Simulation summary

Rb$_2$Po in #139
functional: PET-MAD-S 1.6 (machine-learned potential)
mean atomic volume: 55 Å^3/atom

Ga3AlPAs3 in Pmm2, +0.75% uniaxial strain along [010]
functional: vdW-DF3-opt1
calculated energy band gap: 0.8 eV

ordered MgS$_{0.5}$Te$_{0.5}$ in #122, at 3 GPa
functional: vdW-DF-C09
mean atomic volume: 26 Å^3/atom

InAlS$_3$ in #160
functional: rev-vdW-DF2
C$_{33}$: 44.82 GPa
C$_{44}$: 11.98 GPa
Poisson's ratio (Hill): 0.279

chalcopyrite cadmium germanium phosphide
functional: HISS
mean atomic volume: 22 Å^3/atom
experiment: volume 22.15 Å³/atom (diffraction)

NaScBi$_2$O$_6$ in #146
functional: N12
remark: doubtful
average high-frequency dielectric constant: 6.347
mean long-wavelength refractive index: 2.519

Pt$_5$CdP in #123
functional: rSCAN
remark: doubtful: it includes the strain energy of another functional's geometry
E$_f$: -0.4 eV/atom

MgLu$_3$O in #221, +3% biaxial strain in the (111) plane, other dimensions held
functional: DFT-PBEsol
calculated energy band gap: 0.0 eV

ZrSnSe$_2$Te$_2$ in #6
functional: r²SCAN+D3(BJ)
lattice parameter a: 6.569 Å
cell parameter along the b axis: 3.854 Å
lattice constant c: 7.019 Å
density: 5.822 g/cm³
average nearest-neighbor distance ⟨d$_{NN}$⟩: 2.741 Å
average distance d$_{avg}$ from Sn to the 6 nearest atoms: 2.860 Å

RuPt$_3$ in #123
functional: SCAN+rVV10
density of electronic states g(E) within roughly 0.2 eV on either side of the Fermi level: 1.122 states/eV per atom
average band velocity magnitude at E$_F$: 4.187 10⁵ m/s

Sn3Ge5 in P-4m2, -0.75% biaxial strain in the (110) plane
functional: DFT-r2SCAN
density of electronic states g(E) within roughly 0.2 eV on either side of the Fermi level: 0.028 states/eV per atom
elastic strain energy: 0.989 meV per atom
mean in-plane stress (negative in compression): -0.784 GPa

Cs$_2$MgBrClI$_2$ in #71
functional: DFT (LDA)
remark: without LO-TO splitting
top zone-centre optical mode: 212 cm^-1

MgTiGa6 in P4/mmm
functional: MACE-MPA-0 (machine-learned potential)
E$_f$: -0.2 eV/atom

AgGaAl5 in P4/mmm
functional: DFT-PBEsol
remark: doubtful
density of electronic states g(E) within roughly 0.2 eV on either side of the Fermi level: 0.383 states/eV per atom

H$_8$N$_2$IBr in #99
functional: SCAN+rVV10
formation energy referenced to the P4/nmm phases of H$_4$NI and H$_4$NBr: 5.167 meV per atom

TaSiSb in #129
functional: MACE-MPA-0 (machine-learned potential)
Voigt–Reuss–Hill shear modulus: 99.25 GPa
VRH-averaged elastic modulus E: 251.0 GPa
C$_{11}$: 303.2 GPa
C$_{12}$: 140.3 GPa
C$_{13}$: 128.3 GPa
C$_{33}$: 222.0 GPa